First-principles data

Task: estimate the GGA-PBEsol result for TiSe (P63/mmc) (-1.2% biaxial strain parallel to (0001)).
Answer: volume 16 Å³ per atom
When unstrained TiSe (P63/mmc) is measured, the volume is 17.06 Å³/atom (diffraction).

Task: estimate the GGA-PBEsol result for ordered PbCd1.5Zn0.5Se3 (P4/mmm) (under an applied pressure of 1 GPa).
Answer: calculated band gap 0.0 eV

Q: What does vdW-DF give for a two-dimensional structure of Mg2SiSe6S?
A: The ionization potential is 6.1 eV.

Task: estimate the GGA-PBEsol result for Zn2Ge (Fd-3m).
Answer: energy of formation 0.2 eV per atom